When Ba3HfTi2O9 [No. 38] (-1.5% (010) biaxial strain) is calculated with DFT (r2SCAN), the conduction-band effective mass is 1.97 m_0.

When CsPbCl3 (Pm-3m) is measured, the shear modulus is 5.67 GPa (cubic perovskite, single crystal, 323 K, isotropic Hill average from single-crystal elastic constants, ultrasonic pulse) and the C44 is 5.04 GPa (by ultrasound). When cubic CsPbCl3 [Pm-3m] is calculated with DFT-PBEsol, the polycrystalline shear modulus in the Voigt-Reuss-Hill approximation is 10.15 GPa, the Young's modulus (Voigt–Reuss–Hill average) is 26.89 GPa, the stiffness matrix element C11 is 60.09 GPa, the stiffness matrix element C12 is 8.17 GPa and the stiffness matrix element C44 is 4.76 GPa.

When Zn4STe3 [No. 156] is calculated with Stillinger-Weber (force field), the stiffness matrix element C44 is 24.11 GPa, the polycrystalline Poisson's ratio ν (Hill average) is 0.329, the speed of sound (longitudinal, polycrystalline) is 4.590 km s⁻¹, the polycrystalline transverse sound velocity is 2.318 km s⁻¹ and the elastic Debye temperature θD is 260.7 K.

When SrMg5Ge2O [No. 8] is calculated with DFT-PBEsol, the formation energy is -0.64 eV per atom.

We ran DFT-PBEsol on Nb2RuCu3 [No. 194] and found that its volume per atom is 13.8 Å^3/atom.

When HfZr4MoSi4 [No. 83] is calculated with TPSS, the near-Fermi-level density of states (DOS, window half-width ≈ 0.2 eV) is 0.490 states/eV per atom.

We ran DFT-PBEsol on Sr3PbS4 [P4/mmm] (remark: without LO-TO splitting) and found that its ω_max(Γ) is 240 cm^-1.

In experiments on MnPd3 (I4/mmm), the volume is 14.83 Å³/atom (diffraction). We ran PET-OMat-S (machine-learned potential) on MnPd3 [No. 194] and found that its volume per atom is 15.1 Å^3/atom.

We ran DFT-PBEsol on SrCa2Cr3Ni3P6 [No. 22] (at 6 gigapascals) and found that its near-Fermi-level density of states (DOS, window half-width ≈ 0.4 eV) is 0.602 states/eV per atom.

We ran WC on La2Cu2O5 [No. 55] (+1.6% (100) biaxial strain) and found that its near-Fermi-level density of states (DOS, window half-width ≈ 0.4 eV) is 0.245 states/eV per atom.

We ran DFT (r2SCAN) on Ti4ZrFe5 [No. 123] (using the Hf4ZrFe5 cell parameters) (remark: doubtful) and found that its near-Fermi-level density of states (DOS, window half-width ≈ 0.2 eV) is 0.868 states/eV per atom, its spin polarisation near the Fermi level is -36.84 % and its largest atomic spin magnetic moment is 2.655 μ_B.

When Eu2H3Cl [No. 164] (+1.6% (0001) biaxial strain) is calculated with HISS, the volume per atom is 16.7 Å^3/atom.

We ran DFT (r2SCAN) on RbMnBi [P4/nmm] (remark: not the ground state) and found that its net spin moment is 1.66 Bohr magnetons per atom.

We ran DFT (r2SCAN) on Hg3HfSe2Br6 [No. 14] (+3.38% shear, axes [100] and [010]) and found that its calculated band gap is 2.46 eV.

We ran DFT-PBEsol on RbV2S2O [No. 123] (using the CsV2S2O cell parameters) and found that its net spin moment is 0.00 Bohr magnetons per atom.

We ran PBEsol+SOC on MnFe2Al3 [Cmmm] (at 8 GPa) and found that its near-Fermi-level density of states (DOS, window half-width ≈ 0.2 eV) is 0.915 states/eV per atom, its largest atomic spin magnetic moment is 2.141 μ_B and its maximum absolute local orbital moment is 0.033 μ_B.

When Cu2MgSnS2Se2 [C2] is calculated with DFT-PBEsol, the formation energy is -0.56 eV per atom.

We ran BEEF-vdW on BaLi4GeSi2 [No. 123] and found that its volume per atom is 21.9 Å^3/atom.

When CoRu2Sb [Fm-3m] (+1% biaxial strain in the (111) plane) is calculated with v2-sregTM, the near-Fermi-level density of states (DOS, window half-width ≈ 0.2 eV) is 0.654 states/eV per atom, the average electron speed at the Fermi level is 3.044 10⁵ m/s, the spin polarisation near the Fermi level is 66.78 % and the largest atomic spin magnetic moment is 1.734 μ_B.

We ran HISS on Sr2Pd3CuBi4 [P-4m2] (-2.4% uniaxial strain along [100]) and found that its near-Fermi-level density of states (DOS, window half-width ≈ 0.2 eV) is 0.385 states/eV per atom and its uniaxial stress σ (positive in tension) is -0.869 GPa.

We ran HSE12 on Na2PdBr6 [No. 148] and found that its calculated minimum direct band gap is 2.197 eV.

When CaCrO2 [No. 123] is calculated with DFT (LDA) (remark: not the ground state), the near-Fermi-level density of states (DOS, window half-width ≈ 0.2 eV) is 0.679 states/eV per atom, the average electron speed at the Fermi level is 2.940 10⁵ m/s, the spin polarisation near the Fermi level is 53.56 % and the largest atomic spin magnetic moment is 1.574 μ_B.

When K2Au2TiSe4 [No. 21] is calculated with SevenNet-l3i5+D3(BJ) (machine-learned potential), the volume per atom is 26.2 Å^3/atom.

We ran PBEsol+D3(BJ) on Mg3Hg4Se2Te5 [No. 160] (remark: doubtful: it includes the strain energy of another functional's geometry) and found that its formation energy is -0.41 eV per atom.

We ran r2SCAN+D4 on C18H4F4N4Se4 [No. 2] (using the C18H4F4N4S4 cell parameters) and found that its calculated minimum direct band gap is 1.470 eV.

When Mo2Ru [No. 164] is calculated with MACE-MPA-0 (machine-learned potential), the polycrystalline shear modulus in the Voigt-Reuss-Hill approximation is 38.93 GPa, the Young's modulus (Voigt–Reuss–Hill average) is 111.6 GPa, the stiffness matrix element C11 is 385.8 GPa, the stiffness matrix element C12 is 264.6 GPa, the stiffness matrix element C13 is 215.3 GPa and the stiffness matrix element C33 is 353.7 GPa.

When Sr2Pd3ZnGe4 [P-4m2] is calculated with HSE12, the calculated band gap is 0.00 eV.

We ran hybrid DFT (HSE06) on Ba2CoNbO6 [No. 225] (using the Sr2CoNbO6 cell parameters) (remark: doubtful: two programs disagree under PBEsol) and found that its calculated minimum direct band gap is 3.702 eV.

We ran DFT (r2SCAN) on Co2FeNi6 [No. 12] and found that its net spin moment is 1.20 Bohr magnetons per atom.

When Cu3In2 [No. 12] is calculated with DFT-PBEsol, the formation energy is 0.06 eV per atom.

We ran DFT (LDA) on a sheet of BiOBr (remark: doubtful: it includes the strain energy of another functional's geometry) and found that its formation energy is -1.40 eV per atom.

We ran OFR2 on C3H3BrO2 [Cmc21] (at 3 GPa) and found that its hole conductivity effective mass (directional harmonic mean) is 3.512 m_0 and its optical transition energy (median) is 8.177 eV.